DFT results

compound	space group	system	functional	volume per atom [Å³ per atom]	experiment
cubic YbB12	Fm-3m, cubic	-	PBEsol	7.9	volume = 7.98 Å³/atom (160 K, diffraction)
C4H4Cl2	P-1	at 1.5 GPa	PET-OMAD-S+D3(BJ) (machine-learned potential)	11.2	-
BeZn3TeS3	Imm2	Cm order with 42% unlike pairs	PBEsol	19.9	-
tetragonal Rb2SeCl4Br2	I4/mmm, tetragonal	-	PBEsol	29.1	-
rhombohedral CGe11Si2	R3m, rhombohedral	-	PBEsol	20.8	-
tetragonal Li8Pt	I4/mmm, tetragonal	-	BEEF-vdW	16.8	-
tetragonal Pt8Ta	I4/mmm, tetragonal	-	PET-OMat-S (machine-learned potential)	15.7	-
α-CF4	C2/c	at 1 GPa	rev-vdW-DF2	11.5	CF4 (C2/c) at ambient pressure: volume = 13.28 Å³/atom (diffraction)
rhombohedral Ga4InNAs4	R3m, rhombohedral	-	PBEsol	21.1	-
trigonal Al2InN2As	P3m1, trigonal	-	r2SCAN	15.8	-
rhombohedral Sn2Ge5Te7	R-3m, rhombohedral	[0001] axis strained uniaxially by +2%	PET-OMAD-S (machine-learned potential)	27.2	-
BiTlSeTe	P-6m2	-	r2SCAN	32.9	-
hexagonal AlNiMg2	P6_3/mmc, hexagonal	[1-100] axis strained uniaxially by -0.75%	HSE06	16.6	-
orthorhombic ZrTb3P4	Cmmm, orthorhombic	-	HSE06	21.6	-
tetragonal In2Zr6N	P4/mmm, tetragonal	[110] axis strained uniaxially by +1%	r2SCAN	20.2	-
HfSiO4	F-43m	-2.4% uniaxial strain along [110]	PBEsol	22.9	unstrained HfSiO4 (I41/amd): volume = 10.73 Å³/atom (diffraction)
rhombohedral TlHgAsSe	R3m, rhombohedral	-	r2SCAN	30.3	-
cubic Ni2GeO4	Fd-3m, cubic	[110] axis strained uniaxially by -3%	vdW-DF2	10.8	-
tetragonal Zn2PdY3	P4/mmm, tetragonal	-	r2SCAN	22.2	-
rhombohedral CrV2ZrC4	R3m, rhombohedral	-	PBEsol	9.5	-
orthorhombic BiY4Sb3	Cmmm, orthorhombic	under 1 GPa pressure	r2SCAN	29.9	-
orthorhombic V4O9	Pnma, orthorhombic	[010] axis strained uniaxially by +1%	HISS	11.7	unstrained V4O9 (Pnma): volume = 11.76 Å³/atom (diffraction)
Au7Ni2	P-31m	-1.5% uniaxial strain along [1-100]	HSE06	16.1	-
monoclinic Au3YO6	C2/m, monoclinic	-	MACE-MPA-0+D3(BJ) (machine-learned potential)	14.1	-